Crystal & Symmetry & Case & Method & Remark & Result & expt. \\
\hline
Li4MgS3 & R-3m & - & DFT (r2SCAN) & - & volume 16 Å³/atom & - \\
YZnGe & P63/mmc & - & DFT (r2SCAN) & - & formation energy -0.8 eV/atom & - \\
orthorhombic Zn$_{4}$Sb$_{2}$S$_{7}$ & Imm2, no. 44 & - & r2SCAN+rVV10 & - & density 4.09 g/cm³; cohesive energy 3.25 eV/atom & - \\
ScThN2 & R-3m & - & DFT (r2SCAN) & - & formation energy -1.8 eV/atom & - \\
rhombohedral HfNiS$_{2}$Br$_{2}$ & R-3m, no. 166 & - & r2SCAN+rVV10 & the magnetic order is undecided & net magnetic moment 0.3 μB/atom & - \\
tetragonal Al$_{4}$CoScSi & P4/mmm, no. 123 & - & phonons alone in PBEsol, at 300 K & - & mean free path of electrons at 300 K 12.9 nm & - \\
trigonal Mo$_{4}$ZrSc$_{3}$C$_{8}$ & P-3m1, no. 164 & - & DFT-PBEsol & - & density 6.71 g/cm³; states at Fermi level 0.52 per eV per atom & - \\
orthorhombic AuBa$_{2}$Li$_{6}$ & Cmcm, no. 63 & - & r2SCAN+rVV10 & the magnetic order is undecided & largest atomic moment 0.15 μB; magnetisation 0.01 T; size of the spin polarisation at Fermi level 10 %; lead of parallel spins over the best other order 39 meV per magnetic atom & - \\
cubic AlAuSi & F-43m, no. 216 & - & r2SCAN+rVV10 & - & width of the hyperbolic range of photon energy 0.00 eV; chroma C* 8; lightness L* 71; redness a* 1; yellowness b* -8; least plasma energy over polarisations 4.91 eV & - \\
trigonal Ag$_{2}$BaS$_{2}$ & P-3m1, no. 164 & - & DFT (r2SCAN) & - & volume 24 Å³/atom & volume 23.97 Å³/atom (diffraction) \\
ScCr2Ga & Fm-3m & double counting: following, kelvin: 600 & PBEsol+DMFT at 600 K & - & magnetic ions' share of the states at the poorer edge of the gap by DMFT, taken as 0 if there is no gap or a wide band sets it 0.0 % & - \\
orthorhombic PtPdBa$_{2}$ & Pmma, no. 51 & - & phonons alone in PBEsol, at 300 K & - & mean free path of electrons at 300 K 18.3 nm & - \\
orthorhombic Zn$_{2}$NI & Pnma, no. 62 & - & DFT (r2SCAN) & - & net magnetic moment 0.0 μB/atom & - \\
tetragonal Ni$_{2}$LaSb$_{2}$ & I4/mmm, no. 139 & - & DFT (r2SCAN) & - & volume 21 Å³/atom & - \\
tetragonal Cd$_{3}$Li & I4/mmm, no. 139 & wavelength: 300, thickness: 10 & DFT-PBEsol & - & chroma C* 3; share of sunlight that a flat surface absorbs 21 %; transmittance of daylight through a film 10 nm thick 13 %; width of the hyperbolic range of photon energy 0.00 eV; contrast of the reflectance between polarisations at 300 nm 2 points & - \\
tetragonal IrCr$_{2}$B$_{2}$ & P4/mbm, no. 127 & - & DFT-PBEsol & - & largest atomic moment 1.14 μB; magnetisation 0.00 T; size of the spin polarisation at Fermi level 0.0 %; lead of parallel spins over the best other order -37 meV per magnetic atom & - \\
Ba2As2O7 & C2 & - & hybrid DFT (HSE06) & - & theoretical least direct gap 5.66 eV & - \\
trigonal ThLi$_{2}$Br$_{6}$ & P-31m, no. 162 & - & time-dependent LDA & - & main peak of electron energy loss by TDDFT 18.5 eV & - \\
C11b CuHf$_{2}$ & - & - & DFT (r2SCAN) & - & formation energy -0.2 eV/atom & - \\
tetragonal CuNb$_{12}$Ti$_{2}$ & I4/mmm, no. 139 & - & DFT (r2SCAN) & - & volume 17 Å³/atom & - \\
Cs2TiBr6 & Fm-3m & - & DFT (r2SCAN) & - & theoretical Kane energy of the transition across the least direct gap 0.00 eV & - \\
monoclinic Ga$_{2}$Se$_{3}$ (gallium sesquiselenide) & C2/m, no. 12 & - & hybrid DFT (HSE06) & - & theoretical band gap 0.2 eV & Ga2Se3 (β, Cc): band gap 1.96 eV (300 K, indirect, electroabsorption) \\
orthorhombic BeMoLiB$_{3}$ & Pmm2, no. 25 & - & DFT (r2SCAN) & - & formation energy -0.2 eV/atom & - \\
rhombohedral SnNa$_{3}$Sb$_{3}$Te$_{7}$ & R3, no. 146 & - & hybrid DFT (HSE06) & - & theoretical least direct gap 1.24 eV & - \\